Calculated properties

Zn2SeTe in R3m
functional: PBEsol
cell volume per atom: 25.2 Å³/atom

Zn4CdS5 in R3m, No. 160
functional: r²SCAN
cell volume per atom: 20.6 Å³/atom

SiC2O6 in C222
functional: PBEsol
cell volume per atom: 9.9 Å³/atom

Ni2CuO3 in P-3m1, No. 164
functional: CHGNet 0.3.0 (machine-learned potential)
cell volume per atom: 9.5 Å³/atom

Zr4O7Te in Pmm2, No. 25
functional: MACE-MPA-0 (machine-learned potential)
remark: doubtful: it relaxed to a cell whose proportions differ from the given one's by over 8%
cell volume per atom: 15.6 Å³/atom

zinc blende lead sulfide
functional: PBEsol
cell volume per atom: 34.9 Å³/atom
expt.: PbS (Fm-3m): volume = 25.98 Å³/atom (200 K, diffraction)

NiAs-type CoS in P63/mmc
functional: PBEsol
cell volume per atom: 11.9 Å³/atom
expt.: volume = 12.66 Å³/atom (diffraction)

HfSn3O8 in P2, No. 3
functional: PBE
cell volume per atom: 12.5 Å³/atom

Ge3Si in C2/m, No. 12
functional: GFN1-xTB (tight binding)
cell volume per atom: 23.7 Å³/atom

Ni2PAs in C2/m, No. 12
functional: PBEsol
cell volume per atom: 13.0 Å³/atom

SnCuAg2 in P21/m, No. 11, -1.5% biaxial strain in the (010) plane
functional: PBEsol
cell volume per atom: 16.6 Å³/atom

ZnMg2O3 in P-3m1, No. 164, +3% biaxial strain in the (0001) plane
functional: LDA
cell volume per atom: 9.5 Å³/atom